{"compound": "tetragonal Hf₃Rh₂Pt", "space_group": "P4/mmm", "method": "PET-MAD-S 1.6 (machine-learned potential)", "volume per atom [Å³ per atom]": 17.7}
{"compound": "tetragonal Ti₂MoNbRu₄", "space_group": "P4/mmm", "method": "PBEsol", "volume per atom [Å³ per atom]": 14.6}
{"compound": "rhombohedral Ga₅N₂As₂Sb", "space_group": "R3m", "system": "under biaxial strain of +2% in the (0001) plane", "method": "SevenNet-0 (machine-learned potential)", "volume per atom [Å³ per atom]": 20.4}
{"compound": "NiAl2", "space_group": "P-3m1", "method": "EAM (force field)", "remark": "doubtful: it relaxed to a cell whose proportions differ from the given one's by over 8%", "volume per atom [Å³ per atom]": 14.8}
{"compound": "tetragonal zinc tin diphosphide", "space_group": "P-4m2", "method": "vdW-DF3-opt1", "volume per atom [Å³ per atom]": 22.4}
{"compound": "MAX-phase V₂CGa", "method": "r²SCAN", "volume per atom [Å³ per atom]": 11.8}
{"compound": "tetragonal Ba₂Cd₂P₂O", "space_group": "I4/mmm", "method": "PBEsol", "volume per atom [Å³ per atom]": 23.8}
{"compound": "RbNaCd2P2", "space_group": "P4mm", "method": "PET-MAD-S 1.6 (machine-learned potential)", "volume per atom [Å³ per atom]": 26.0}
{"compound": "orthorhombic VAl", "space_group": "Cmmm", "method": "PBEsol", "volume per atom [Å³ per atom]": 13.9}
{"compound": "tetragonal RbNaCdSe₂", "space_group": "I-4m2", "method": "SevenNet-0+D3(BJ) (machine-learned potential)", "volume per atom [Å³ per atom]": 28.3}
{"compound": "Na2CaGeCl6", "space_group": "R3", "system": "-2.25% biaxial strain in the (0001) plane", "method": "r²SCAN", "volume per atom [Å³ per atom]": 25.2}
{"compound": "monoclinic Sr₂CaNi₃Si₆", "space_group": "C2/m", "method": "r²SCAN", "volume per atom [Å³ per atom]": 18.4}
{"compound": "CsAg2Cl3", "space_group": "Immm", "method": "SevenNet-l3i5 (machine-learned potential)", "volume per atom [Å³ per atom]": 29.4}
{"compound": "Ga2AlN3", "space_group": "I-4m2", "system": "-2.25% biaxial strain in the (110) plane", "method": "SevenNet-0 (machine-learned potential)", "volume per atom [Å³ per atom]": 11.1}
{"compound": "zinc blende beryllium selenide", "method": "r²SCAN", "volume per atom [Å³ per atom]": 17.2}
{"compound": "LiBeAs", "space_group": "P4/nmm", "system": "-3% biaxial strain in the (100) plane", "method": "PET-OMat-S (machine-learned potential)", "volume per atom [Å³ per atom]": 13.7, "experiment": "unstrained LiBeAs (P4/nmm): volume = 14.57 Å³/atom (diffraction)"}
{"compound": "hexagonal PtTe", "space_group": "P6₃/mmc", "method": "PBEsol", "volume per atom [Å³ per atom]": 21.4, "experiment": "volume = 19.93 Å³/atom (diffraction)"}
{"compound": "MgSc2Cu", "space_group": "P4/mmm", "method": "PBEsol", "volume per atom [Å³ per atom]": 19.8}
{"compound": "Sn2Pt2S6TeSe", "space_group": "Cm", "method": "PET-OMat-S+D3(BJ) (machine-learned potential)", "remark": "doubtful: it relaxed to a cell whose proportions differ from the given one's by over 8%", "volume per atom [Å³ per atom]": 21.3}
{"compound": "tetragonal RbLiZnO₂", "space_group": "I-4m2", "method": "r²SCAN", "volume per atom [Å³ per atom]": 14.0}
{"compound": "In4GeBi2S", "space_group": "I-42m", "method": "LDA", "volume per atom [Å³ per atom]": 31.5}
{"compound": "cubic Ba₂LuPO₆", "space_group": "Fm-3m", "method": "PBEsol", "volume per atom [Å³ per atom]": 12.4}
{"compound": "tetragonal Mg₂Ga", "space_group": "P4/nmm", "method": "vdW-DF3-opt2", "volume per atom [Å³ per atom]": 20.6, "experiment": "Mg2Ga (P-62c): volume = 20.15 Å³/atom (diffraction)"}
{"compound": "Zn2Y", "space_group": "P6/mmm", "method": "LDA", "volume per atom [Å³ per atom]": 18.6}